{"formula": "trigonal Se", "sg": "No. 152", "case": "+3% equibiaxial strain in (0001), other strain components zero", "xc": "PBE+D3(BJ)", "softest optical mode frequency at q = 0 (negative if unstable) [cm-1]": 113.1}
{"formula": "ZrS2", "case": "free-standing 2D crystal, strained +2% along both in-plane axes", "xc": "DFT (PBE)", "softest optical mode frequency at q = 0 (negative if unstable) [cm-1]": 138.2}
{"formula": "rhombohedral As2Te2Se", "sg": "No. 160", "case": "lattice parameters set to As2Te2S values", "xc": "SevenNet-l3i5+D3(BJ) (machine-learned potential)", "softest optical mode frequency at q = 0 (negative if unstable) [cm-1]": 47.27}
{"formula": "tetragonal ZrCrN2", "sg": "No. 123", "xc": "r2SCAN meta-GGA", "softest optical mode frequency at q = 0 (negative if unstable) [cm-1]": 182.8}
{"formula": "alpha-Li2O", "case": "biaxially strained by +3.6% in the (001) plane", "xc": "DFT (PBE)", "softest optical mode frequency at q = 0 (negative if unstable) [cm-1]": 378.1, "ε_∞ (isotropic average)": 2.949, "polarization-averaged long-wavelength refractive index": 1.717, "birefringence n_∥ − n_⊥ relative to the optic axis": 0.006, "measured": "unstrained Li2O (Fm-3m): electronic permittivity 2.68 (infrared reflectivity), refractive index 1.64 (at 590 nm)"}
{"formula": "monoclinic Zr3Ti3C2N4", "sg": "No. 8", "xc": "PET-MAD-S 1.6 (machine-learned potential)", "softest optical mode frequency at q = 0 (negative if unstable) [cm-1]": 154.7}
{"formula": "trigonal Pb3S2Se", "sg": "No. 164", "xc": "DFT (PBE)", "softest optical mode frequency at q = 0 (negative if unstable) [cm-1]": 33.90}
{"formula": "sphalerite-type CdTe", "case": "biaxially strained by +1.5% in the (001) plane", "xc": "PET-OMAD-S (machine-learned potential)", "softest optical mode frequency at q = 0 (negative if unstable) [cm-1]": 140.0}